Simulation summary

crystal; space group; case; functional; remark; result; expt.
PdIrRaSe6; P-6m2; -; r²SCAN; doubtful: the cell's symmetry or starting geometry may have kept it from a lower structure; mean density of states in a window of roughly ±0.2 eV centred on E_F 0.499 states/eV per atom; -
L12 Co3Pt; -; -2.4% (110) biaxial strain; PET-OMat-S (machine-learned potential); -; "strain energy 24.76 meV/atom; average in-plane normal stress (+ tensile, − compressive) -15.52 GPa"; -
Pt2MoSe5Te; Cm; -0.75% uniaxial deformation along [010]; r²SCAN+rVV10; -; "distance from Mo to its farthest first-shell neighbor 3.059 Å; average transverse strain 0.230 %"; -
Ni7Mn; P-6m2; -; PET-OMat-S (machine-learned potential); without LO-TO splitting; ω_max(Γ) 287 1/cm; -
Cd2Mg2CsAs3; P4mm; -; r²SCAN; -; bulk modulus 30 GPa; -
SmSF; P4/nmm; -; SevenNet-l3i5 (machine-learned potential); -; cell volume per atom 17.5 Å3/atom; volume = 17.18 Å³/atom (diffraction)
AlIrTiSr; F-43m; -; N12; -; m_e* 0.35 m_0; -
C14Cl8S2; P2_1/c; -; HSE06+D3; -; average Cl-site bond length (first coordination sphere) 1.700 Å; -
Ga9Mn3Y; C2/m; +1.5% uniaxial deformation along [001]; PBEsol+DMFT; -; "largest screened d-shell local moment in the paramagnetic phase 1.630 μ_B; highest instantaneous on-site magnetic moment of the d electrons 2.466 μ_B; effective mass enhancement 2.689"; -
AlGa3N2Sb2; Pm; -; LDA; -; computed E_g 0.00 eV; -
CdNaF3; R3c; -; TASK; -; "strong optical absorption onset E_onset at 10 μm⁻¹ 7.409 eV; reflectivity R(λ = 589 nm) 2.033 %; refractive index at a wavelength of 589 nm 1.333; imaginary refractive index (589 nm) 0.000; refractive index at a wavelength of 193 nm 1.450; imaginary refractive index (193 nm) 0.001"; -
FeB-type HfSi; Pnma; -; r²SCAN; -; "mean density of states in a window of roughly ±0.2 eV centred on E_F 0.208 states/eV per atom; modulus of rigidity (Hill average) 104.4 GPa; E_Hill 257.9 GPa; ν_H 0.235; polycrystalline longitudinal sound velocity 5.450 km/s; polycrystalline shear wave velocity 3.205 km/s"; -
GaFe2Si; P4/mmm; -; r²SCAN; -; heat of formation -0.07 eV per atom; -
NbCs3O4; I-42m; in the Rb3NbO4 lattice; HSE06; -; computed minimum direct band gap 5.110 eV; -
TiNiAl3; P3m1; -; PBEsol; -; cell volume per atom 15.7 Å3/atom; -
InNbHf2; Cmcm; -; HISS; -; cell volume per atom 20.7 Å3/atom; -